Computed values

With B1WC, we obtain for beta-cristobalite silica [I-42d] a theoretical maximum gap around the Fermi energy of 7.559 eV and a theoretical energy separation between the highest filled and lowest empty states of 7.559 eV. As measured, SiO2 (phase not stated) has a band gap of 9.0 eV (indirect).
Calculations on the point defect In_Be in BeTl2GeTe4 [I-42m] (1 of 4 replaced) with HSE06 yield a theoretical maximum gap around the Fermi energy of 0.756 eV and a theoretical energy separation between the highest filled and lowest empty states of 0.000 eV.
With PBEsol, we obtain for Ba substituting for Rb in RbGaPH [P3m1] (1 in 9) a theoretical maximum gap around the Fermi energy of 1.196 eV and a theoretical energy separation between the highest filled and lowest empty states of 0.000 eV.
Calculations on the point defect Bi_Pb (next to 6 Te) in Pb2SnSTe2 [P3m1] (1 of 8 replaced) with HSE06 yield a theoretical maximum gap around the Fermi energy of 0.654 eV and a theoretical energy separation between the highest filled and lowest empty states of 0.000 eV.
With r²SCAN+rVV10, we obtain for the point defect Ge_B in Cu2AlBSe4 [I-4] (1 of 4 replaced) a theoretical maximum gap around the Fermi energy of 0.620 eV and a theoretical energy separation between the highest filled and lowest empty states of 0.000 eV.
With r2SCAN, we obtain for the neutral point defect Kr_i in K2ZnO2 [Ibam] (30-site supercell) a theoretical maximum gap around the Fermi energy of 2.737 eV and a theoretical energy separation between the highest filled and lowest empty states of 2.737 eV.
With DSH, we obtain for the point defect P_O (site 1 of 3) in Sr2SnO4 (strontium orthostannate) [P42/ncm] (1 of 16 replaced) (remark: doubtful) a theoretical maximum gap around the Fermi energy of 1.898 eV. Experiment gives undoped Sr2SnO4 (Cmce) an optical gap of 4.6 eV (roughly, at an unstated temperature, by optical absorption).
With r2SCAN, we obtain for the neutral point defect V_Hg (next to 1 Se and 3 Te) in Hg2Zn5Se2Te5 [P1] (28-site supercell) a theoretical maximum gap around the Fermi energy of 0.915 eV and a theoretical energy separation between the highest filled and lowest empty states of 0.000 eV.
With PBEsol, we obtain for the neutral point defect Te_Cd (site 3 of 3) in PbCd3Se2Te2 [Pm] (32-site supercell) a theoretical maximum gap around the Fermi energy of 0.790 eV and a theoretical energy separation between the highest filled and lowest empty states of 0.790 eV.
Calculations on the point defect Bi_Sb (site 1 of 4) in Al6NAsSb4 [C2] (1 of 16 replaced) with HSE06 yield a theoretical maximum gap around the Fermi energy of 0.284 eV and a theoretical energy separation between the highest filled and lowest empty states of 0.284 eV.
Calculations on the neutral point defect V_K in RbK2Ag3Sb2 [R-3m] (32-site supercell) with HSE06 yield a theoretical maximum gap around the Fermi energy of 1.590 eV and a theoretical energy separation between the highest filled and lowest empty states of 0.000 eV.
With r²SCAN0, we obtain for Co substituting for Ga in Sr3Ga3Ge2NbO14 [P321] (1 in 6) a theoretical maximum gap around the Fermi energy of 4.969 eV, a theoretical energy separation between the highest filled and lowest empty states of 4.969 eV, a net spin magnetic moment per cell of 4 Bohr magnetons and a largest local magnetic moment (spin contribution) of 3.142 Bohr magnetons.
With HSE06, we obtain for a vanadium substitutional on titanium (site 1 of 2) in h-barium titanate (1 of 6 replaced) (remark: doubtful: the cell's symmetry or starting geometry may have kept it from a lower structure) a theoretical maximum gap around the Fermi energy of 2.201 eV and a theoretical energy separation between the highest filled and lowest empty states of 2.201 eV. Experiment gives undoped BaTiO3 (phase not stated) a band gap of 3.41 eV (polycrystal, thermal gap extrapolated to 0 K from high-temperature redox enthalpies, high-temperature equilibrium conductivity).
Calculations on the neutral point defect V_Rb (10-fold site) in Rb3NiF7 [P4/mbm] (44-site supercell) with r2SCAN yield a theoretical maximum gap around the Fermi energy of 2.142 eV and a theoretical energy separation between the highest filled and lowest empty states of 0.000 eV.
With rVV10, we obtain for the point defect Bi_S (site 3 of 4) in Hf3PtS8 [C2/m] (1 of 24 replaced) (remark: doubtful) a theoretical maximum gap around the Fermi energy of 0.414 eV.
Calculations on CuInSiSe4 [I-4] with HSE06 yield a theoretical maximum gap around the Fermi energy of 2.182 eV and a theoretical energy separation between the highest filled and lowest empty states of 2.182 eV.
With PBEsol, we obtain for In substituting for Cd in NaTlCdTe2 [C2/m] (1 in 6) a theoretical maximum gap around the Fermi energy of 0.428 eV and a theoretical energy separation between the highest filled and lowest empty states of 0.000 eV.
With HSE06, we obtain for the neutral point defect V_Ag in AgGeTaO5 [C2/c] (32-site supercell) a theoretical maximum gap around the Fermi energy of 3.490 eV, a theoretical energy separation between the highest filled and lowest empty states of 0.000 eV, a net spin magnetic moment per cell of 1 Bohr magnetons and a largest local magnetic moment (spin contribution) of 0.240 Bohr magnetons.
With HISS, we obtain for the neutral point defect V_Ga (site 4 of 5) in Ga5Al2As6Sb [R3m] (42-site supercell) a theoretical maximum gap around the Fermi energy of 0.465 eV, a theoretical energy separation between the highest filled and lowest empty states of 0.000 eV and a largest local magnetic moment (spin contribution) of 0.339 Bohr magnetons.
With HSE06, we obtain for In4GaAlN6 [P3] a theoretical maximum gap around the Fermi energy of 1.501 eV and a theoretical energy separation between the highest filled and lowest empty states of 1.501 eV.
Calculations on the point defect Mn_In in zinc-blende indium arsenide [F-43m] (with 12.5% manganese) with PBE0-1/3 yield a theoretical maximum gap around the Fermi energy of 0.348 eV, a theoretical energy separation between the highest filled and lowest empty states of 0.000 eV, a net spin magnetic moment per cell of 4 Bohr magnetons and a largest local magnetic moment (spin contribution) of 4.367 Bohr magnetons. As measured, undoped InAs (F-43m) has a band gap of 0.35 eV (298 K).
With HSE06, we obtain for Ga substituting for Zn in Cd3ZnS3Se [Cm] (1 in 4) a theoretical maximum gap around the Fermi energy of 1.514 eV and a theoretical energy separation between the highest filled and lowest empty states of 0.000 eV.
With HSEsol, we obtain for Ti6Ga2O [Fm-3m] a theoretical maximum gap around the Fermi energy of 0.315 eV and a theoretical energy separation between the highest filled and lowest empty states of 0.315 eV.
Calculations on Zr substituting for Al (4-fold site) in Ca2Al2O5 [Ima2] (1 in 8) with DD-r²SCANH yield a theoretical maximum gap around the Fermi energy of 3.239 eV, a theoretical energy separation between the highest filled and lowest empty states of 2.819 eV, a net spin magnetic moment per cell of 1 Bohr magnetons and a largest local magnetic moment (spin contribution) of 0.403 Bohr magnetons.
With r²SCAN50, we obtain for the neutral point defect Li_i in MgLu2TiO6 [P21/c] (40-site supercell) (remark: doubtful) a theoretical maximum gap around the Fermi energy of 5.076 eV.
With HSE06, we obtain for a neutral Se vacancy (site 1 of 2) in Cd5ZnSe2Te4 [P3m1] (48-atom cell) a theoretical maximum gap around the Fermi energy of 1.225 eV and a theoretical energy separation between the highest filled and lowest empty states of 1.225 eV.
Calculations on ordered SiS0.5Se1.5 [Cm] with PBEsol+D3(BJ) yield a theoretical maximum gap around the Fermi energy of 1.889 eV and a theoretical energy separation between the highest filled and lowest empty states of 1.889 eV.
Calculations on GeSb4Se7 [P-3m1] with HSE06 yield a theoretical maximum gap around the Fermi energy of 0.387 eV and a theoretical energy separation between the highest filled and lowest empty states of 0.387 eV.
With PBEsol, we obtain for the neutral point defect V_Zn (next to 1 S, 1 Se and 2 Te) in Zn6S3Se2Te [Cm] (36-site supercell) (remark: doubtful) a theoretical maximum gap around the Fermi energy of 0.712 eV.
With HSE06, we obtain for Ta substituting for V (site 3 of 4) in AgVO3 [P1] (1 in 8) (remark: doubtful: the cells may differ in a second way, such as a distortion that only some of them made, so their differences needn't come from the stated change) a theoretical maximum gap around the Fermi energy of 3.207 eV and a theoretical energy separation between the highest filled and lowest empty states of 3.207 eV.
With LDA, we obtain for the point defect Se_P (site 3 of 4) in ordered In0.125Ga0.875P [Amm2] (1 of 16 replaced) a theoretical maximum gap around the Fermi energy of 0.922 eV and a theoretical energy separation between the highest filled and lowest empty states of 0.000 eV.
With r²SCANh+SOC, we obtain for the point defect Se_S (site 2 of 3) in wurtzstannite Cu2HgGeS4 (1 of 16 replaced) a theoretical maximum gap around the Fermi energy of 1.023 eV and a theoretical energy separation between the highest filled and lowest empty states of 1.023 eV. As measured, undoped Cu2HgGeS4 (high-temperature orthorhombic, Pmn21) has a band gap of 1.6 eV.